Calculated properties

Q: What does r²SCAN give for In2SiTe (I-42d)?
A: The V/N is 32.0 A^3/atom.

Q: What does r²SCAN+D4 give for orthorhombic C4H6O3N2 (P212121, orthorhombic)?
A: The V/N is 9.0 A^3/atom.
Experimentally, C4H6O3N2 (P212121) has a volume of 9.56 Å³/atom (293 K, diffraction).

Q: What does r²SCAN give for Ba3Ga4O9 (P-1)?
A: The V/N is 16.8 A^3/atom.

Q: What does r²SCAN+rVV10 give for tetragonal Sr3Zr2O7 (I4/mmm, tetragonal)?
A: The V/N is 14.8 A^3/atom.

Task: estimate the r²SCAN+rVV10 result for Hg2Cd2ZnSe5 (C2).
Answer: V/N 27.3 A^3/atom

Task: estimate the r²SCAN result for monoclinic sodium orthothioborate (C2/c, monoclinic).
Answer: V/N 20.5 A^3/atom
As measured, it has a volume of 20.90 Å³/atom (diffraction).

Q: What does r²SCAN0 give for rhombohedral magnesium zirconium trioxide (R3c, rhombohedral)?
A: The V/N is 11.3 A^3/atom.

Task: estimate the r²SCAN result for LiPtZn3 (Cmcm).
Answer: V/N 13.7 A^3/atom

Q: What does r²SCAN+rVV10 give for orthorhombic Au3PTe4 (Pmn21, orthorhombic)?
A: The V/N is 28.8 A^3/atom.

Q: What does r²SCAN+U give for orthorhombic terbium orthoferrite (Pnma, orthorhombic)?
A: The V/N is 11.3 A^3/atom.
Experimentally, it has a volume of 11.39 Å³/atom (diffraction).

Task: estimate the r²SCAN result for zinc-blende beryllium monosulfide.
Answer: V/N 14.4 A^3/atom

Task: estimate the r²SCAN result for cubic Th8C7 (Fm-3m, cubic).
Answer: V/N 20.4 A^3/atom

Task: estimate the r²SCAN result for hexagonal ZnSc3N2 (P63/mmc, hexagonal).
Answer: V/N 14.3 A^3/atom

Task: estimate the r²SCAN result for monoclinic Ca4AsBr5 (C2/m, monoclinic).
Answer: V/N 31.4 A^3/atom

Q: What does r²SCAN give for monoclinic Cu2CdSiTe2Se2 (C2, monoclinic)?
A: The V/N is 25.1 A^3/atom.

Task: estimate the GGA-PBEsol result for MnCoCuGe2 (Pmma).
Answer: V/N 12.8 A^3/atom

Q: What does r²SCAN give for MgAgAs-type ScAuSn?
A: The V/N is 22.5 A^3/atom.
In experiments on it, the volume is 22.04 Å³/atom (diffraction).

Q: What does r²SCAN give for monoclinic NiCrTiS4 (Cm, monoclinic)?
A: The V/N is 16.3 A^3/atom.

Task: estimate the r²SCAN+U result for A-site-ordered perovskite GdCu3Fe4O12.
Answer: V/N 10.1 A^3/atom
Experiment gives GdCu3Fe4O12 (Im-3) a volume of 9.85 Å³/atom (300 K, diffraction).

Q: What does r²SCAN+U give for triclinic Li2Mn(CO3)(PO4) (P-1, triclinic)?
A: The V/N is 10.9 A^3/atom.

Q: What does r²SCAN give for trigonal YCuTe2 (P3m1, trigonal)?
A: The V/N is 28.2 A^3/atom.

Q: What does r²SCAN+U give for Bi4V2O11 (P21/c)?
A: The V/N is 14.5 A^3/atom.

Q: What does HSE give for Ruddlesden-Popper distrontium titanate (I4/mmm, tetragonal)?
A: The V/N is 13.5 A^3/atom.
Experiment gives it a volume of 13.58 Å³/atom (diffraction).

Task: estimate the r²SCAN result for Li2GeTeO6 (R3).
Answer: V/N 10.4 A^3/atom